SnGe [F-43m] by LDA (remark: doubtful: it includes the strain energy of another functional's geometry) => energy relative to the wurtzite structure -14.68 meV/atom
W5Mo2 [C2/m], -1.6% biaxial strain in the (010) plane by MACE-MPA-0 (machine-learned potential) => energy relative to the unstrained cell 14.93 meV/atom, mean in-plane stress, positive in tension -9.745 GPa
AgNiLa [P-62m, hexagonal] by PET-OMat-S (machine-learned potential) => shear modulus (Hill average) 23.09 GPa, Young's modulus (Hill average) 62.49 GPa, elastic constant C11 91.68 GPa, elastic constant C12 50.10 GPa, elastic constant C13 64.14 GPa, elastic constant C33 106.7 GPa
MnNi2SnS6 [Cm] by rev-vdW-DF2 => density of states within about 0.2 eV of the Fermi level 0.549 states/eV per atom
Heusler Ni2FeSi by SevenNet-l3i5 (machine-learned potential) => energy of formation -0.32 eV/atom
GaIn2Li4As [R-3m, rhombohedral], under uniaxial strain of +0.8% in the [11-20] direction by PBEsol => density of states within about 0.2 eV of the Fermi level 0.285 states/eV per atom, energy relative to the unstrained cell 0.133 meV/atom, uniaxial stress, positive in tension 0.321 GPa
wurtzite InP [P63mc], +4.5% shear strain between [11-20] and [1-100] by mBJ => theoretical smallest direct gap 1.321 eV; vs experimental value: InP (P63mc): band gap 1.42 eV (nanostructure, 300 K, photoluminescence)
Co2LiS2O2 [Cm, monoclinic], under biaxial strain of +2.4% in the (001) plane by PBEsol => volume 11.9 Å³/atom
MoW2NbS8 [P3m1, trigonal], P = 2 GPa by rVV10 (remark: doubtful) => density of states within about 0.4 eV of the Fermi level 0.187 states/eV per atom
Mo3Nb3C4 [P4mm, tetragonal], P = 5 GPa by LDA => density of states within about 0.2 eV of the Fermi level 0.484 states/eV per atom
MoWAl2 [C2/m, monoclinic], under biaxial strain of +1% in the (001) plane by PET-MAD-S 1.6 (machine-learned potential) => volume 15.4 Å³/atom
NiPtGeSi [P2_1, monoclinic], under biaxial strain of +1% in the (100) plane by PBEsol => lattice constant a 4.859 Å, lattice constant b 4.590 Å, lattice constant c 5.070 Å, density 10.58 g/cm³, mean distance to the nearest neighbour 2.404 Å, shortest distance from Ge to its first shell of neighbours 2.466 Å
PbBaCs2Br6 [P4/mmm, tetragonal], at the lattice parameters of Cs2BaPbI6 by PBE => theoretical band gap 2.31 eV
ScCrF5 [Immm, orthorhombic] by RPBE (remark: doubtful: the gap is so narrow that the bands may be inverted) => hole mass (harmonic mean over directions) 2.509 m_e
ZnGa3 [Pm-3m, cubic] by PET-OMat-S (machine-learned potential) (remark: without LO-TO splitting) => top optical phonon 130 cm-1
Ni2AsBr [P-6m2, hexagonal], P = 15 GPa by PBE => density of states within about 0.2 eV of the Fermi level 0.561 states/eV per atom, mean Fermi velocity 3.943 10⁵ m/s
HgCdSe2 [P3m1], at 1 GPa by SevenNet-l3i5 (machine-learned potential) (remark: without LO-TO splitting) => top optical phonon 174 cm-1
SnTiS4 [P-3m1, trigonal], under biaxial strain of -1.6% in the (0001) plane by PBE+D3(BJ) => lattice constant a 3.474 Å, lattice constant c 11.46 Å, density 4.085 g/cm³, mean distance to the nearest neighbour 2.484 Å, shortest distance from Ti to its first shell of neighbours 2.436 Å, longest distance from Ti to its first shell of neighbours 2.436 Å
Cd2MgO3 [P-3m1, trigonal] by MACE-MPA-0 (machine-learned potential) => volume 12.3 Å³/atom
CuAu-I-type MnPt by optB86b-vdW (remark: doubtful: the run may have ended in a false, metastable or unconverged electronic or spin state) => volume 14.2 Å³/atom; vs experimental value: volume 14.66 Å³/atom (diffraction)
PdCoGe2 [Pmn21] by LDA (VWN) => density of states within about 0.2 eV of the Fermi level 0.391 states/eV per atom
In3BN4 [Pm, monoclinic] by revPBE (remark: doubtful: the gap is so narrow that the bands may be inverted) => hole mass (harmonic mean over directions) 0.114 m_e
In3CuNi2 [Cmmm, orthorhombic] by r²SCAN => energy of formation -0.19 eV/atom
AlScBN3 [Cmcm, orthorhombic] by rev-vdW-DF2 => energy of formation -1.08 eV/atom
Rh2PtRu3 [P3m1, trigonal], biaxially strained by -3% in the (0001) plane, cell otherwise fixed by PBE => density of states at the Fermi level 1.067 states/eV per atom
CoVP2O8 [P21/m] by r²SCAN => largest spin moment on one atom 2.760 μB
Y2Sc2InN5 [R3m] by PET-OMAD-S (machine-learned potential) => bulk modulus 178 GPa
WGeSi [Pm, monoclinic], under biaxial strain of -2% in the (001) plane by PET-OMAD-S (machine-learned potential) => energy relative to the unstrained cell 17.78 meV/atom, mean in-plane stress, positive in tension -10.43 GPa
TaTiSeTe3 [P3m1, trigonal] by LDA => density of states within about 0.2 eV of the Fermi level 0.718 states/eV per atom
WGe2 [I4/mmm, tetragonal], P = 3 GPa by PBE => volume 15.3 Å³/atom
NbTi2HfSi4 [Pmmm, orthorhombic], under biaxial strain of +2.4% in the (001) plane by vdW-DF => theoretical band gap 0.00 eV
Ga4TeSe3 [P3m1, trigonal], +1.5% [1-100] uniaxial strain, lateral dimensions fixed by PBE+D3(BJ) => hole mass (harmonic mean over directions) 0.128 m_e, energy relative to the unstrained cell 1.360 meV/atom, uniaxial stress, positive in tension 1.252 GPa